{"formula": "ZrIrGe", "sg": "P-6m2", "xc": "mBEEF", "theoretical band gap [eV]": 0.0, "measured": "ZrIrGe (Pnma): band gap 0 eV (a metal, no gap)"}
{"formula": "trigonal lithium aluminum selenide (LiAlSe2)", "sg": "P-3m1, #164", "case": "lattice fixed to that of LiAlS2", "xc": "hybrid DFT (HSE06)", "theoretical band gap [eV]": 2.5, "measured": "unstrained LiAlSe2 (Pna21): band gap 3.6 eV (powder, optical band gap)"}
{"formula": "monoclinic BaMgPdCd", "sg": "Cm, #8", "xc": "HSE12s", "theoretical band gap [eV]": 0.0}
{"formula": "orthorhombic B3PAsSb", "sg": "Imm2, #44", "xc": "hybrid DFT (HSE06)", "theoretical band gap [eV]": 1.2}
{"formula": "tetragonal Fe2Sb", "sg": "P4/nmm, #129", "xc": "HSE03", "theoretical band gap [eV]": 0.0}
{"formula": "tetragonal K2LiIrCl6", "sg": "I4/m, #87", "case": "lattice fixed to that of Rb2LiIrCl6", "xc": "HSE12s", "theoretical band gap [eV]": 3.5}
{"formula": "tetragonal MnIr4", "sg": "I4/m, #87", "xc": "hybrid DFT (HSE06)", "remark": "not the ground state", "theoretical band gap [eV]": 0.0}
{"formula": "Sr2AuN", "sg": "R3m", "xc": "optB86b-vdW", "theoretical band gap [eV]": 0.6}